First-principles data

According to DFT-r2SCAN, Zr3TaSi2Ge2 (Fmmm, no. 69) has a density of states within about 0.4 eV of the Fermi level of 0.420 states/eV per atom. According to SevenNet-l3i5 (machine-learned potential), a fluorine dopant on an oxygen site (site 3 of 3) in ordered Mg0.8Zn0.2O (R-3m, no. 166) (1-in-20 replacement) has a substitution energy of 0.8 eV. According to DFT-PBEsol, Bi substituting for Si in Ni2SiO4 (Fd-3m) (1 in 4) has a lattice constant a of 8.212 Å, a mean distance from the doped site to its 4 nearest neighbours of 2.124 Å and a change in volume per atom of 7.306 %. At the DFT-r2SCAN level, the (001) surface of TiNbN2 (I41/amd) (6.4 Å film) shows a work function of 2.7 eV. At the DFT-PBE level, a neutral cadmium vacancy defect in ordered Cd0.5Zn0.5Se0.5Te0.5 (P3m1, no. 156) (36 atoms/cell) shows a mean outward shift of the defect site's first shell of neighbours of -0.189 Å and a largest shift of a host atom of 0.212 Å. At the LAK level, F substituting for O (site 1 of 4) in ZrTiO4 (C2/m) (1 in 24) (remark: doubtful: it includes the strain energy of another functional's geometry) shows a substitution energy of 0.4 eV. At the DFT-PBEsol level, Cr2Te3 (R-3) shows an energy of formation of -0.1 eV/atom. At the SevenNet-0 (machine-learned potential) level, HfZrTiNi3Sn3 (Cm, no. 8) shows an energy of formation of -0.6 eV/atom. At the DFT-PBE level, a (10-10)-oriented film of ordered W0.5Mo0.5Ge (~8 Å thick) shows a work function of 4.2 eV. At the RPBE level, In3P2As(010) (Imm2, no. 44) (d_slab = 12.8 Å) shows an ionization energy of 4.9 eV. At the GLLB-SC level, an ultrathin sheet of HfSSe (P2/m, no. 10) (layer number N = 1) shows a hole mass (harmonic mean over directions) of 0.228 m_e. At the DFT-r2SCAN level, a (11-20) slab of SnSi5 (tin silicide) (P3m1, no. 156) (H-passivated thin film, t = 4.0 Å) shows an electron affinity of 2.9 eV. At the DFT-r2SCAN level, a silver dopant on a titanium site (next to 4 Ge, 2 Si and 6 Ti) in TiVSiGe (Pmm2, no. 25) (1-in-8 replacement) shows a lattice constant a of 2.838 Å, a lattice constant b of 8.097 Å, a lattice constant c of 5.089 Å, a mean distance from the doped site to its 12 nearest neighbours of 2.812 Å and a change in volume per atom of 0.823 %. At the DFT-r2SCAN level, chalcopyrite copper indium disulfide(110) (I-42d, no. 122) (d_slab = 7.8 Å) shows a mean distance to the nearest neighbour of 2.297 Å, a distance between the film's outermost nuclei of 6.263 Å and a shortest distance between two atoms of 2.201 Å. According to DFT-HSE06, Ge2N2O(010) (Cmc2_1, no. 36) (d_slab = 8.8 Å) has an electron affinity of 4.5 eV. At the SevenNet-l3i5 (machine-learned potential) level, PbSnBi2 intermetallic (P3m1, no. 156) (remark: doubtful: it relaxed to a cell whose proportions differ from the given one's by over 8%) shows a volume of 44 Å³/atom. According to MACE-MPA-0 (machine-learned potential), Mn3Pd3SiGe2 (P-62m, no. 189) has an elastic constant C44 of 67.91 GPa, a highest zone-centre vibration of the computed cell of 338.3 cm⁻¹, a Poisson's ratio (Hill average) of 0.314, a longitudinal speed of sound in a polycrystal of 4.871 km/s, a transverse speed of sound in a polycrystal of 2.535 km/s and an elastic Debye temperature of 344.2 K. According to DFT-PBE, the (0001) surface of beta-Ge3N4 (P63/m) (7.8 Å film) has an ionization energy of 6.0 eV. At the DFT-PBE level, a neutral S interstitial in CdS (I-4m2) (under -0.5% of biaxial strain in the (001) plane, 32-atom cell) shows a largest shift of a host atom of 1.094 Å. According to SevenNet-l3i5 (machine-learned potential), Sc2AlGaO6 (R3) (remark: doubtful: the cell and its end members may not have kept one structure) has an energy of mixing from ScGaO3 and ScAlO3 in the R32 structure of -2.221 meV/atom. According to PET-OMat-S (machine-learned potential), Ni2Cu3 intermetallic (C2/m, no. 12) has a shear modulus (Hill average) of 68.50 GPa, a Young's modulus (Hill average) of 181.2 GPa, a Poisson's ratio (Hill average) of 0.323, a longitudinal speed of sound in a polycrystal of 5.373 km/s, a transverse speed of sound in a polycrystal of 2.750 km/s and an elastic Debye temperature of 408.8 K. According to PET-OMAD-S (machine-learned potential), a neutral selenium vacancy defect (site 5 of 5) in ordered NbWSe2.5Te1.5 (P3m1, no. 156) (36-atom supercell, referenced to the pure elements) (remark: doubtful: it includes the strain energy of another functional's geometry) has a defect formation energy of 2.9 eV. According to DFT-PBE, Ruddlesden–Popper Sr3Ti2O7 (I4/mmm, no. 139) has a lattice constant a of 3.933 Å and a lattice constant c of 20.47 Å. In experiments on Sr3Ti2O7 (I4/mmm), a = 3.899, c = 20.4 Å (diffraction). At the DFT-r2SCAN level, TaMoN2 (P-3m1) shows a density of states within about 0.4 eV of the Fermi level of 0.409 states/eV per atom.